Task: estimate the r2SCAN meta-GGA result for orthorhombic NiTh3Si (Pmc21, #26).
Answer: computed VBM–CBM gap 0.00 eV

Q: What does r2SCAN meta-GGA give for orthorhombic PdCu2O3 (Ama2, #40)?
A: The largest local moment is 0.59 μB, the volume magnetization μ_0M is 0.00 T and the energy change from FM to the most stable non-FM ordering is -37 meV per magnetic atom.

Q: What does r2SCAN+rVV10 give for monoclinic Al2NaKS4 (P21, #4)?
A: The magnetic moment per atom is 0.00 Bohr magnetons per atom.

Task: estimate the r2SCAN meta-GGA result for cubic AgLuLi2 (F-43m, #216).
Answer: mass density 6.18 g/cm^3, energy above the convex hull of competing phases 149 meV atom⁻¹, energy of cohesion 2.59 eV per atom and N(E_F) 0.94 per eV per atom

Q: What does r2SCANh give for orthorhombic AlZnLiAs2 (Fdd2, #43)?
A: The computed VBM–CBM gap is 1.95 eV.

Q: What does r2SCAN meta-GGA give for hexagonal GaWV4C4 (P-6m2, #187)?
A: The computed VBM–CBM gap is 0.00 eV.

Task: estimate the r2SCAN meta-GGA result for tetragonal Zn3BaGe (I4mm, #107).
Answer: magnetic moment per atom 0.00 Bohr magnetons per atom

Q: What does DFT (PBE) give for rhombohedral Al8Pd9La2 (R-3m, #166)?
A: The mass density is 7.37 g/cm^3, the energy above the convex hull of competing phases is 74 meV atom⁻¹, the energy of cohesion is 4.46 eV per atom and the N(E_F) is 0.54 per eV per atom.

Task: estimate the r2SCAN meta-GGA result for Chevrel phase Mo6LiSe8 (R-3, #148) (remark: the magnetic order is undecided).
Answer: magnetic moment per atom 0.04 Bohr magnetons per atom

Q: What does DFT (PBE) give for IrSi3P3 (Cm)?
A: The mass density is 5.18 g/cm^3, the energy above the convex hull of competing phases is -94 meV atom⁻¹ and the energy of cohesion is 4.97 eV per atom.

Task: estimate the DFT (PBE) result for orthorhombic VSb (Cmcm, #63).
Answer: E_f -0.06 eV per atom

Q: What does r2SCAN+rVV10 give for orthorhombic SrLiSb (Pnma, #62)?
A: The E_f is -1.14 eV per atom.

Task: estimate the r2SCAN meta-GGA result for monoclinic ZnLi2SiS4 (Pc, #7).
Answer: E_f -1.18 eV per atom

Q: What does r2SCAN meta-GGA give for rhombohedral MgSnB2O6 (R-3, #148)?
A: The ε_∞ (r2SCAN) is 3.17.

Task: estimate the r2SCAN+U result for Li2Mn3F12 (Cmm2).
Answer: E_f -2.79 eV per atom

Task: estimate the r2SCAN meta-GGA result for rhombohedral Tm4Ra3O9 (R-3, #148) (remark: 4f levels left out).
Answer: computed VBM–CBM gap 3.85 eV

Q: What does r2SCAN+rVV10 give for hexagonal WTaC2 (P63/mmc, #194)?
A: The magnetic moment per atom is 0.00 Bohr magnetons per atom.

Task: estimate the DFT (PBE) result for tetragonal Re2O5F (P4/mmm, #123).
Answer: mass density 7.05 g/cm^3, energy above the convex hull of competing phases -30 meV atom⁻¹, energy of cohesion 5.81 eV per atom and N(E_F) 0.25 per eV per atom

Q: What does r2SCAN meta-GGA give for rhombohedral Os2TiZnBa4O12 (R-3m, #166)?
A: The magnetic moment per atom is 0.00 Bohr magnetons per atom.

Q: What does DFT (PBE) give for trigonal GdEuRbS3 (P3m1, #156)?
A: The largest local moment is 6.78 μB, the volume magnetization μ_0M is 0.00 T and the energy change from FM to the most stable non-FM ordering is -15 meV per magnetic atom.

Q: What does DFT (PBE) give for rhombohedral Zr2PrKF12 (R-3m, #166)?
A: The average volume per atom is 23.0 Å3/atom.

Task: estimate the r2SCAN meta-GGA result for rhombohedral Au3K3Sb2 (R-3m, #166).
Answer: average volume per atom 30.6 Å3/atom
When it is measured, the volume is 29.83 Å³/atom (diffraction).

Task: estimate the HSE06 hybrid DFT result for monoclinic KMgH6B (Cm, #8).
Answer: E_f -0.26 eV per atom

Q: What does r2SCAN meta-GGA give for cubic ZnRh2Gd (Fm-3m, #225)?
A: The compression modulus is 138 GPa.